Calculated properties

When Bi3Ga2In2P (space group Pmm2) is calculated with HSE, the calculated VBM–CBM gap is 0.00 eV. We ran PBE+D3(BJ) on BiS3Sb (space group C2/m) and found that its calculated VBM–CBM gap is 0.51 eV. We ran r2SCAN+D4 on SSe2Sr3 (space group P-6m2) and found that its calculated VBM–CBM gap is 2.58 eV. As measured, BaO (NaCl structure, Fm-3m) at ambient pressure has a band gap of 3.98 eV (2 K, direct, at X). When rocksalt barium oxide (at 2 GPa) is calculated with PBE0@PBE, the calculated VBM–CBM gap is 4.22 eV. Experiment gives Ba0.5Sr0.5TiO3 (alloy, Pm-3m) an optical gap of 3.05 eV (film, spin-coated at 5500 rpm on Si, annealed at 850 C, Tauc plot from reflectance). When BaSrTi2O6 (BST50) (space group Pm) (at 6 GPa) is calculated with GW (G0W0 from PBE) (remark: doubtful: the cell may not be fully relaxed), the calculated VBM–CBM gap is 3.37 eV. In the lab, ZnTe (F-43m) shows a band gap of 2.26 eV (bulk). When ZnTe (space group F-43m) is calculated with HSE, the calculated VBM–CBM gap is 2.25 eV. We ran GGA-PBE on Ge3La2Ru6Si (space group P-6m2) (-2.4% biaxial strain in the (0001) plane) and found that its calculated VBM–CBM gap is 0.00 eV. We ran HSE06@PBE on Pd3Nb2Se8 (space group Pbam) (at 6 GPa) (remark: doubtful: the step to a band edge, which was taken from another method's bands, may not hold here) and found that its calculated VBM–CBM gap is 0.70 eV. In experiments on As3Ga4P (alloy, F-43m), the band gap is 1.72 eV (film, photoluminescence). We ran HSEsol on As3Ga4P (space group Amm2) and found that its calculated VBM–CBM gap is 1.27 eV. When GeSi3 (space group P-4m2) is calculated with HSEsol, the calculated VBM–CBM gap is 0.85 eV. In the lab, HfO2 (monoclinic, P21/c) shows a band gap of 5.8 eV. When polar orthorhombic hafnium oxide (space group Pca21) is calculated with PW91, the calculated VBM–CBM gap is 4.39 eV. Experiment gives unstrained Sb2S3 (Pnma) a band gap of 1.78 eV (298 K, direct). When Sb2S3 (antimony trisulfide) (space group R-3m) (-2.4% biaxial strain in the (0001) plane) is calculated with GGA-PBE, the calculated VBM–CBM gap is 0.29 eV. We ran B3LYP on AsGa3PSb (space group Imm2) and found that its calculated VBM–CBM gap is 1.11 eV. When CsPbFBr2 (space group P4/mmm) is calculated with MS2, the calculated VBM–CBM gap is 1.71 eV. When Cu2AuIn2 (space group P3m1) (-2% biaxial strain in the (10-10) plane) is calculated with GGA-PBEsol, the calculated VBM–CBM gap is 0.00 eV. When AgAlCd2S4 (space group Pmn21) (+3% biaxial strain in the (001) plane) is calculated with HSE06@PBE, the calculated VBM–CBM gap is 2.56 eV.